DFT results

Q: What does DFT-r2SCAN give for ordered Co3Al2.5Ga1.5 (Pm, no. 6) (Pm order with 50% unlike pairs)?
A: The volume per atom is 12.7 Å³ per atom.

Task: estimate the vdW-DF2 result for Nb4TiC3 (P63/mmc) (at 16 GPa).
Answer: density of states within about 0.4 eV of the Fermi energy 0.655 states/eV per atom

Q: What does HSE06+D3 give for C4H4O2 (P2_1, no. 4) (+2% biaxial strain in the (001) plane)?
A: The theoretical direct band gap is 5.044 eV, the elastic strain energy is 0.025 meV atom⁻¹ and the average in-plane stress (tensile positive) is 0.288 GPa.

Task: estimate the LAK result for AsAuO2V4 (P-6m2, no. 187) (on the lattice of Ti4AuAsO2).
Answer: density of states within about 0.2 eV of the Fermi energy 1.114 states/eV per atom

Task: estimate the MS0 result for MgAgAlSe3 (Cm) (-2% uniaxial strain along [010]).
Answer: hole conductivity effective mass (directional harmonic mean) 0.940 m0

Task: estimate the EAM (force field) result for TaCoAg (Cmcm) (-0.8% uniaxial strain along [010]) (remark: doubtful: it relaxed to a cell whose proportions differ from the given one's by over 8%).
Answer: volume per atom 15.4 Å³ per atom

Q: What does DFT-PBEsol give for BaCd2Rb2Se4 (C2/m, no. 12)?
A: The theoretical direct band gap is 1.260 eV.

Q: What does DFT (LDA) give for As2Bi4S3 (P-3m1, no. 164) (remark: doubtful: the gap is so narrow that the bands may be inverted)?
A: The electron effective mass is 0.08 m0.

Task: estimate the vdW-DF-cx result for Al2CoFeIr2Mn2 (P-4m2, no. 115).
Answer: density of states within about 0.2 eV of the Fermi energy 0.721 states/eV per atom, spin polarization near the Fermi level 95.69 % and largest local spin magnetic moment μ_spin 2.715 μ_B

Q: What does MACE-MPA-0 (machine-learned potential) give for Mn3Cr3Ge2 (R32)?
A: The G_VRH is 89.15 GPa, the aggregate Young's modulus Y (VRH) is 215.9 GPa, the C11 is 236.4 GPa, the C12 is 64.88 GPa, the C13 is 69.99 GPa and the C33 is 236.7 GPa.

Q: What does HISS give for AlCu2Ti (P4/mmm, no. 123)?
A: The softest optical mode frequency at q = 0 (negative if unstable) is 143.0 cm⁻¹.

Task: estimate the PET-MAD-S 1.6 (machine-learned potential) result for AgAl (Pm-3m, no. 221).
Answer: volume per atom 16.6 Å³ per atom
When AgAl (R-3m) is measured, the volume is 17.18 Å³/atom (diffraction).

Q: What does DFT-PBEsol give for CaFeSn (P4/nmm, no. 129) (remark: without LO-TO splitting)?
A: The highest optical phonon frequency at Γ is 215 cm⁻¹.

Task: estimate the r2SCAN+D3(BJ) result for C10H12N2 (P2_1/c, no. 14) (at 1 GPa).
Answer: volume per atom 7.9 Å³ per atom
Measurements on C10H12N2 (P21/c) at ambient pressure find a volume of 9.28 Å³/atom (298 K, diffraction).

Task: estimate the DFT-PBEsol result for Ni3Ir2PtCu9 (Cm).
Answer: enthalpy of formation 0.04 eV atom⁻¹

Q: What does G0W0+BSE give for 4H-SZn (P6_3mc, no. 186) (+0.5% biaxial strain in the (11-20) plane)?
A: The median optical transition energy is 6.165 eV.

Task: estimate the WC result for Al3Ca2MgNi4 (P-4m2, no. 115) (-0.8% uniaxial strain along [001]).
Answer: theoretical Eg 0.00 eV

Task: estimate the PBEsol+DMFT result for Cr2Ga2Se5 (P-3m1, no. 164).
Answer: theoretical Eg 0.00 eV

Q: What does DFT-HSE06 give for BaSrPb2S4 (P2/m)?
A: The volume per atom is 28.4 Å³ per atom.

Q: What does DFT-HSE06 give for PtSi4 (Ccce, no. 68) (remark: doubtful: it includes the strain energy of another functional's geometry)?
A: The enthalpy of formation is -0.19 eV atom⁻¹.

Task: estimate the DFT-r2SCAN result for In2O6Sr3 (I4/mmm, no. 139).
Answer: enthalpy of formation -2.46 eV atom⁻¹

Q: What does r2SCAN+rVV10 give for C26H18N4Ni (Cmc2_1, no. 36) (at 3 GPa)?
A: The cell parameter a is 19.97 Å, the length of lattice vector b is 12.39 Å, the c is 6.309 Å, the mass density is 1.895 g/cc, the average nearest-neighbor distance is 1.168 Å and the shortest C–neighbor distance in the first coordination shell is 1.079 Å.
Experimentally, C26H18N4Ni (Cmc21) has a = 20.428, b = 12.905, c = 6.973 Å (150 K, diffraction, on the paper's own axes).

Task: estimate the DFT (LDA) result for MnNi7 (Fm-3m, no. 225) (at 8 GPa).
Answer: net magnetic moment μ 0.84 μB/atom

Q: What does MACE-MPA-0 (machine-learned potential) give for O6Pb2SnTi (Fm-3m, no. 225)?
A: The volume per atom is 13.3 Å³ per atom.